{"formula": "BaSnF4", "sg": "P4/nmm", "case": "-2.4% biaxial strain in the (001) plane", "xc": "HSE06 hybrid DFT", "calculated E_g [eV]": 4.5}
{"formula": "ZrO2", "sg": "C2/m", "xc": "DFT-LDA", "remark": "doubtful: it includes the strain energy of another functional's geometry", "ΔE_f [eV/atom]": -3.7, "experiment": "ZrO2 (monoclinic, P21/c): formation enthalpy = -1080 kJ/mol, or -3.73 eV/atom (298 K)"}
{"formula": "Ba3Al2TiO8", "sg": "Cm", "xc": "DFT (PBE)", "remark": "doubtful", "electron effective mass [m0]": 3.81}
{"formula": "ordered PdGe0.25Si0.75", "sg": "Pm", "case": "+1.2% equibiaxial strain in (001)", "xc": "WC", "N(E) within ~0.2 eV of E_F [states/eV per atom]": 0.236}
{"formula": "GaP", "sg": "P6_3mc", "case": "at the lattice parameters of GaAs", "xc": "HSE06 hybrid DFT", "calculated lowest direct bandgap [eV]": 1.431, "experiment": "GaP (P63mc): band gap = 2.19 eV (nanostructure, film, 10 K, photoluminescence excitation)"}
{"formula": "Y2GeSiO7", "sg": "C2/m", "case": "C2/m-ordered, unlike-pair fraction 100%", "xc": "DFT (PBEsol)", "volume per atom [Å3/atom]": 13}
{"formula": "Pd4SiGe3", "sg": "Pm", "xc": "r2SCAN meta-GGA", "N(E) within ~0.2 eV of E_F [states/eV per atom]": 0.230}
{"formula": "Mo3Al5", "sg": "P4/mmm", "xc": "DFT (PBE)", "N(E) within ~0.2 eV of E_F [states/eV per atom]": 0.707}
{"formula": "thortveitite-type Mn2V2O7", "case": "+1.2% [010] uniaxial strain", "xc": "MACE-MPA-0 (machine-learned potential)", "volume per atom [Å3/atom]": 14, "experiment": "unstrained Mn2V2O7 (C2/m): volume = 12.85 Å³/atom (diffraction)"}
{"formula": "Sc2GaAlO6", "sg": "P-6m2", "xc": "DFT (PBEsol)", "directionally averaged hole effective mass (harmonic mean) [m0]": 1.128, "G_VRH [GPa]": 94.74, "VRH-averaged elastic modulus E [GPa]": 245.6, "elastic constant C11 [GPa]": 316.0, "elastic constant C12 [GPa]": 151.3}
{"formula": "ordered Hg0.8Zn0.2Se", "sg": "R3m", "xc": "RPBE", "remark": "doubtful: it includes the strain energy of another functional's geometry", "ΔE_f [eV/atom]": -0.1}
{"formula": "dhcp Al", "case": "sheared by +0.75% between the [1-100] and [11-20] axes", "xc": "EAM (force field)", "softest optical mode frequency at q = 0 (negative if unstable) [cm-1]": 74.50}
{"formula": "TlCl", "sg": "Fm-3m", "xc": "GW (G0W0@PBE)", "calculated lowest direct bandgap [eV]": 3.943, "experiment": "TlCl (CsCl structure, Pm-3m): smallest direct gap = 3.41 eV (4.2 K, X6+ to X6-)"}
{"formula": "Mo2WN3", "sg": "Cmc2_1", "xc": "DFT (PBEsol)", "N(E) within ~0.4 eV of E_F [states/eV per atom]": 0.450}
{"formula": "Pb3P2As4Cl4", "sg": "P3m1", "case": "under 6 GPa pressure", "xc": "DFT-LDA", "remark": "doubtful", "N(E) within ~0.4 eV of E_F [states/eV per atom]": 0.217}
{"formula": "BaAu2Se2", "sg": "I4/mmm", "xc": "DFT (PBE)", "remark": "doubtful", "N(E) within ~0.2 eV of E_F [states/eV per atom]": 0.044}
{"formula": "TiSn3O8", "sg": "Immm", "case": "under uniaxial strain of -4.5% in the [100] direction, other dimensions fixed", "xc": "DFT (PBE)", "E_strain [meV/atom]": 32.69, "uniaxial stress (+ tensile, − compressive) [GPa]": -20.07}
{"formula": "CdGeP2", "sg": "R3m", "xc": "PBE+D3(BJ)", "volume per atom [Å3/atom]": 23, "experiment": "CdGeP2 (I-42d): volume = 22.15 Å³/atom (diffraction)"}
{"formula": "RuPBr", "sg": "P-6m2", "case": "under 1.5 GPa pressure", "xc": "rVV10", "N(E) within ~0.2 eV of E_F [states/eV per atom]": 0.607, "spin polarisation of the electronic states near the Fermi level [%]": 11.97, "maximum site-projected spin moment [μ_B]": 2.734}
{"formula": "Sc2BiO4Br", "sg": "P4/mmm", "xc": "MACE-MPA-0 (machine-learned potential)", "softest optical mode frequency at q = 0 (negative if unstable) [cm-1]": 27.78}
{"formula": "CSi3", "sg": "P3m1", "xc": "PET-OMat-S (machine-learned potential)", "volume per atom [Å3/atom]": 15}
{"formula": "Ru3Ni", "sg": "P-6m2", "case": "+3% biaxial strain in the (0001) plane", "xc": "r2SCAN meta-GGA", "remark": "without LO-TO splitting", "maximum zone-center phonon frequency (no LO-TO splitting) [cm-1]": 278}
{"formula": "HfTiZr2O8", "sg": "P-1", "case": "-1.5% equibiaxial strain in (001)", "xc": "MS2", "calculated E_g [eV]": 2.9}
{"formula": "InAl2P3", "sg": "P3m1", "xc": "DFT (PBEsol)", "G_VRH [GPa]": 40.38, "VRH-averaged elastic modulus E [GPa]": 103.6, "elastic constant C11 [GPa]": 140.8, "elastic constant C12 [GPa]": 52.27, "elastic constant C13 [GPa]": 43.93}
{"formula": "TlI", "case": "two-dimensional crystal, biaxial strain ε_∥ = +1.5%", "xc": "LDA (VWN)", "calculated lowest direct bandgap [eV]": 2.630}
{"formula": "SnSi3CGe3", "sg": "Pm", "case": "+2% equibiaxial strain in (001)", "xc": "r2SCAN meta-GGA", "volume per atom [Å3/atom]": 20}
{"formula": "PbGeS2Se2", "case": "two-dimensional crystal, at the lattice parameters of SnGeS2Se2", "xc": "DFT (PBEsol)", "avg. NN distance r_NN [Å]": 2.487, "distance between the outermost atomic planes [Å]": 3.178, "Pb-site bond length averaged over the 6 nearest neighbours [Å]": 2.719}
{"formula": "KBiCrO3", "sg": "Imm2", "xc": "DFT (PBEsol)", "volume per atom [Å3/atom]": 15}
{"formula": "TaNbO5", "sg": "P1", "xc": "DFT (PBEsol)", "volume per atom [Å3/atom]": 13}
{"formula": "NiZn", "sg": "R-3m", "case": "starting model isostructural with CuPt", "xc": "WC", "ΔE_f [eV/atom]": -0.2}
{"formula": "cotunnite-type CaH2", "sg": "Pnma", "xc": "r2SCAN meta-GGA", "one-third of the trace of the high-frequency dielectric tensor": 4.094, "n_avg (long-wavelength limit, mean over directions)": 2.023}
{"formula": "BaSrTi2O6", "sg": "R3m", "case": "-1% equibiaxial strain in (0001)", "xc": "DFT (PBEsol)", "calculated lowest direct bandgap [eV]": 1.986, "experiment": "BaSrTi2O6 (alloy, Pm-3m): smallest direct gap = 3.96 eV (film, optical transmittance)"}